Ga2AlPSb2 [I-4m2]
functional: r2SCAN meta-GGA
computed band gap: 0.76 eV

ScTiInAl [No. 139]
functional: HSE06 hybrid DFT
heat of formation: -0.46 eV atom⁻¹

Y6In3PN2 [C2/m]
functional: r2SCAN meta-GGA
heat of formation: -1.18 eV atom⁻¹

Sc6YInO12 [R-3], on the lattice of Sc6YGaO12
functional: MACE-MPA-0 (machine-learned potential)
lowest zone-center optical phonon frequency (negative if imaginary): 105.5 cm-1

Y3As2Bi [P-3m1], +1.6% biaxial strain in the (0001) plane
functional: r2SCAN meta-GGA
remark: without LO-TO splitting
highest optical phonon frequency at Γ: 198 cm-1

potassium lutetium sulfide (KLuS2) [No. 166]
functional: HSE06 hybrid DFT
computed lowest direct bandgap: 4.308 eV

TiFeCo3Au [No. 160]
functional: r2SCAN meta-GGA
remark: doubtful
net magnetization: 1.11 μB per atom

Pb2CdS2Se [Cm], +2% biaxial strain in the (001) plane
functional: r2SCAN meta-GGA
energy difference ΔE with respect to the unstrained lattice: 4.114 meV/atom
mean biaxial stress (tension positive): 1.185 GPa

cadmium thioaluminate (CdAl2S4) [No. 166]
functional: HSE06+D3(BJ)
remark: without LO-TO splitting
highest optical phonon frequency at Γ: 606 cm-1
measured: CdAl2S4 (I-4): highest zone-centre phonon = 449 cm⁻¹ (single crystal, Raman scattering)

Cu2Ga2Ge [No. 164]
functional: HISS
computed band gap: 0.00 eV

Cd2GeSiBi4 [No. 82]
functional: r2SCAN meta-GGA
remark: metallic, and in good metals electrons carry most of the heat; the lattice part leaves out scattering by electrons, so may be too high
lowest zone-center optical phonon frequency (negative if imaginary): 16.03 cm-1
average lattice thermal conductivity at 300 K: 1.562 W/m·K
κ_L (⊥ c, 300 K): 1.693 W/m·K
lattice thermal conductivity κ_L along c at 300 K: 1.300 W/m·K
mean phonon thermal conductivity κ_ph at 300 K, excluding phonon-isotope scattering: 1.576 W/m·K

CuPt [No. 166]
functional: r2SCAN meta-GGA
cell volume per atom: 13.6 Å³ per atom

Mo3RuCN [No. 5]
functional: r2SCAN meta-GGA
a: 5.895 Å
unit cell dimension b: 8.267 Å
lattice constant c: 4.161 Å
crystal density: 9.586 g/cm^3
average nearest-neighbor distance: 2.092 Å
mean Mo–neighbor distance (3 nearest neighbors): 2.100 Å

InO [I4/mmm]
functional: DFT (PBEsol)
remark: without LO-TO splitting
highest optical phonon frequency at Γ: 514 cm-1

PtZr2S3Se3 [No. 156]
functional: MACE-MPA-0+D3(BJ) (machine-learned potential)
arithmetic mean of the Voigt and Reuss shear moduli: 24.56 GPa
E_Hill: 62.43 GPa
elastic stiffness coefficient c11: 137.1 GPa
elastic stiffness coefficient c12: 37.33 GPa
elastic stiffness coefficient c13: 21.20 GPa
elastic stiffness coefficient c33: 43.61 GPa

Os2N [No. 194]
functional: HSE06 hybrid DFT
cell volume per atom: 11.1 Å³ per atom